Computed values

formula; space group; system; theory; remark; result; measured
SrGa2Ge2O8; P-3, no. 147; -; r²SCAN; -; effective mass of electrons 0.40 m_e; -
TiAg2Au; I4/mmm, no. 139; -; EAM (force field); -; "elastic tensor component C44 44.58 GPa; polycrystalline Poisson's ratio ν (Hill average) 0.387; polycrystalline longitudinal sound velocity 3.861 km s⁻¹; speed of sound (shear waves, polycrystal) 1.657 km s⁻¹; elastic Debye temperature θ_D 215.6 K"; -
KTiO3; C2/m, no. 12; -; GGA-PBEsol; doubtful; hole effective mass m_h* harmonically averaged over directions 3.092 m_e; -
Ba2MgCu; R3m, no. 160; -; r²SCAN; -; room-temperature resistivity 51 micro-ohm cm; -
BaAg2SiS4; I222, no. 23; -; mTASK; -; hole effective mass m_h* harmonically averaged over directions 0.471 m_e; -
Cd3MnSe4; R3m, no. 160; -; HSE12s; not the ground state; "hole effective mass m_h* harmonically averaged over directions 0.337 m_e; G_VRH 16.70 GPa; E_VRH 45.22 GPa; elastic tensor component C11 79.20 GPa; elastic tensor component C12 40.67 GPa; elastic tensor component C13 35.27 GPa"; -
ZnGa2STe2Se; P1, no. 1; -0.8% biaxial strain in the (100) plane; GGA-PBEsol; -; lowest optical phonon frequency at Γ (imaginary shown as negative) 63.65 cm-1; -
WMo2STe3Se2; Cm; -; optB86b-vdW; -; enthalpy of mixing ΔH_mix from the Cm end members WMo2SSe5 and WMo2STe5 7.175 meV/atom; -
MgGa2O3Se; P1, no. 1; -; MS-PBEl; -; formation energy -1.7 eV per atom; -
LaAgZnGa2; I-4m2; -; GGA-PBEsol; without LO-TO splitting; highest-frequency Γ mode without LO–TO splitting 224 cm-1; -
BaScPd2Ga2; P-3m1, no. 164; -; HSE06; -; formation energy -0.9 eV per atom; -
MgTl2SiSe4; I-42m, no. 121; -; r²SCAN; -; formation energy -0.8 eV per atom; -
NbCo2Zn; Fm-3m, no. 225; +2.4% biaxial strain in the (001) plane; LDA; -; magnetization M 0.0 μ_B/atom; -
skutterudite IrSb3; -; -; GGA-PBEsol; -; "lowest optical phonon frequency at Γ (imaginary shown as negative) 80.43 cm-1; isotropic average of the lattice thermal conductivity tensor at 300 K 17.51 W m⁻¹ K⁻¹; average lattice thermal conductivity of the isotopically pure crystal at 300 K 17.67 W m⁻¹ K⁻¹"; thermal conductivity = 9 W/(m K) (skutterudite, 300 K)
TaNb2Au3; P4/mmm, no. 123; -; GGA-PBEsol; without LO-TO splitting; highest-frequency Γ mode without LO–TO splitting 186 cm-1; -
Mg2PtO4; Pbam, no. 55; -; GGA-PBEsol; doubtful; hole effective mass m_h* harmonically averaged over directions 2.968 m_e; -
CdI2-type HfSe2; -; -; rVV10; without LO-TO splitting; highest-frequency Γ mode without LO–TO splitting 206 cm-1; -
Mg7Sn; Fm-3m, no. 225; -; SOGGA; -; lowest optical phonon frequency at Γ (imaginary shown as negative) 93.74 cm-1; -
VFeCoGa; F-43m, no. 216; -0.8% biaxial strain in the (001) plane; GGA-PBEsol; without LO-TO splitting; highest-frequency Γ mode without LO–TO splitting 260 cm-1; -
MgCu2SiS4; Pmn21; -; SevenNet-l3i5 (machine-learned potential); -; average volume per atom 19 A^3/atom; volume = 18.83 Å³/atom (293 K, diffraction)
L21 MnFe2Ga; Fm-3m; -; PET-OMat-S (machine-learned potential); not the ground state; average volume per atom 12 A^3/atom; -
LaSiGe; P6/mmm, no. 191; -; HSE06; -; calculated E_gap 0.0 eV; -
Ca2La4CoNi3; Cm, no. 8; +2% biaxial strain in the (001) plane; GGA-PBEsol; -; lowest optical phonon frequency at Γ (imaginary shown as negative) 50.96 cm-1; -
FeSi2; P4/mmm, no. 123; -2.4% biaxial strain in the (001) plane; GGA-PBEsol; -; lowest optical phonon frequency at Γ (imaginary shown as negative) 238.3 cm-1; -
Na4Br3Cl; Pm-3m; -; r²SCAN; -; formation energy -1.9 eV per atom; -
HfSeTe; P3m1, no. 156; at 1.5 GPa; rVV10; without LO-TO splitting; highest-frequency Γ mode without LO–TO splitting 208 cm-1; -
Ca2CdZnSe2S2; C2, no. 5; -; HSE06; -; average volume per atom 28 A^3/atom; -
MgPd2Ga; Cmcm; -; r²SCAN; -; DOS near E_F (about ±0.2 eV) 0.367 states/eV per atom; -
Al4PAs2Sb; Pmm2, no. 25; -; HSE06; -; effective mass of electrons 0.28 m_e; -
B4N2PAs; P3m1; -; GGA-PBEsol; -; average volume per atom 9 A^3/atom; -
Ni2Ge3O8; C2/m, no. 12; -; SOGGA; -; maximum atom-resolved spin moment 1.563 μB; -
Ba3Mn2O5; Immm, no. 71; on the lattice of Ba3Cu2O5; r2SCAN+rVV10; -; magnetization M 0.7 μ_B/atom; -